Simulation summary

Within r²SCAN, Ti2MoPt (space group Fm-3m) is found to have a formation energy from the elements of -0.71 eV per atom.

Within PBEsol, NaMoTl$_{2}$F$_{6}$ (space group Fm-3m) (under biaxial strain of +2% in the (111) plane) is found to have a largest local spin magnetic moment μ$_{spin}$ of 1.879 μ_B, a strain energy of 1.880 meV/atom and a half-trace of the in-plane stress tensor (compression negative) of 0.984 GPa.

Sr$_{2}$SI$_{2}$ (space group P-3m1) was studied in PET-OMAD-S+D3(BJ) (machine-learned potential), where its G$_{H}$ equals 12.96 GPa, its E$_{VRH}$ equals 33.01 GPa, its elastic constant C$_{11}$ equals 46.45 GPa, its elastic constant C$_{12}$ equals 15.31 GPa, its elastic constant C$_{13}$ equals 14.61 GPa and its elastic constant C$_{33}$ equals 37.72 GPa.

Within PBEsol, CaAg$_{2}$Se$_{2}$ (space group I4/mmm) is found to have a lowest ω$_{opt}$(Γ) (< 0 if imaginary) of 43.66 cm^-1, an E$_{onset}$ (α = 10 μm⁻¹) of 1.428 eV, a reflectance at 589 nm of 36.59 %, a real refractive index (589 nm) of 3.372, a k (589 nm) of 1.469 and a real refractive index (193 nm) of 1.885.

Ni$_{2}$ZrGe$_{2}$ (space group I4/mmm) was studied in SCAN, where its density of states N(E) averaged over approximately E$_{F}$ ± 0.2 eV equals 0.556 states/eV per atom.

Cd6ZrO8 (space group Fm-3m) was studied in HSE06, where its electron effective mass m* equals 0.23 m₀.

Within PET-MAD-S 1.6+D3(BJ) (machine-learned potential), CuC$_{2}$NH$_{2}$I (space group P-1) is found to have an average volume per atom of 14.6 A^3/atom.

TaTi$_{2}$N$_{3}$ (space group P6$_{3}$mc) was studied in r²SCAN, where its density of states N(E) averaged over approximately E$_{F}$ ± 0.4 eV equals 0.462 states/eV per atom.

Within PBEsol, Ca2AuSb (space group Fm-3m) is found to have a formation energy from the elements of -0.91 eV per atom.

Within r²SCAN+rVV10, V$_{6}$CuAu (space group Pm-3) is found to have an average volume per atom of 13.4 A^3/atom.

Within HSE06, Ta$_{3}$Mo$_{5}$ (space group Im-3m) is found to have a density of states N(E) averaged over approximately E$_{F}$ ± 0.2 eV of 0.418 states/eV per atom.

Within r²SCAN+D4, NaLiCdO$_{2}$ (space group P3m1) (under biaxial strain of +1.5% in the (11-20) plane) is found to have an average volume per atom of 12.5 A^3/atom.

Within PBEsol, Mo$_{2}$InGaO$_{6}$ (space group Pm) is found to have an average volume per atom of 12.9 A^3/atom.

Within PBEsol+D3, GaAl$_{2}$P$_{2}$As (space group I-4m2) is found to have an average volume per atom of 21.0 A^3/atom.

Within PBEsol+D3(BJ), CuGa$_{3}$Bi$_{2}$Se$_{2}$ (space group P-4m2) is found to have a formation energy from the elements of -0.09 eV per atom.

Within r²SCAN+rVV10+SOC, SnPtS$_{2}$Te$_{2}$ (space group P2/m) (under uniaxial strain of -1.2% in the [100] direction) (remark: doubtful: the gap is so narrow that the bands may be crossed or inverted) is found to have a calculated E$_{g}$^dir of 0.267 eV.

ZnAl$_{2}$GeO$_{6}$ (space group P-3m1) was studied in LDA (remark: doubtful: it includes the strain energy of another functional's geometry), where its formation energy from the elements equals -2.43 eV per atom.

When CuCNS (Pbca) is measured, the volume is 16.53 Å³/atom (diffraction). Within LDA, rhombohedral β-CuCNS is found to have an average volume per atom of 16.0 A^3/atom.

Within PET-MAD-S 1.6+D3(BJ) (machine-learned potential), Te4Sb3AsBr4 (space group Cm, #8) is found to have an average volume per atom of 32.9 A^3/atom.

Within optB88-vdW, Zr$_{3}$In$_{3}$Al$_{2}$ (space group P-62m) (remark: doubtful: it includes the strain energy of another functional's geometry) is found to have a formation energy from the elements of -0.30 eV per atom.

Within LDA, kesterite-type Cu$_{2}$MnGeS$_{4}$ is found to have a net magnetic moment μ of 0.00 μ_B/atom.

Within MACE-MPA-0 (machine-learned potential), V$_{2}$TiSiC$_{4}$ (space group P3m1) (under uniaxial strain of +2.25% in the [0001] direction) is found to have a strain energy of 3.311 meV/atom and a tension-positive uniaxial stress of 4.142 GPa.

Experiment gives LaRhSi2 (oC16 (CeNiSi2 type), Cmcm) a band gap of 0 eV (a metal, no gap). Within AM05, LaRhSi$_{2}$ (space group R-3m) is found to have a calculated bandgap energy of 0.00 eV.

LaNiO$_{4}$ (space group P-1) (under uniaxial strain of +2% in the [001] direction) was studied in PBEsol+SOC, where its density of states N(E) averaged over approximately E$_{F}$ ± 0.2 eV equals 0.533 states/eV per atom, its largest local spin magnetic moment μ$_{spin}$ equals 0.506 μ_B and its largest magnitude of the atomic orbital moment μ$_{L}$ equals 0.076 μ_B.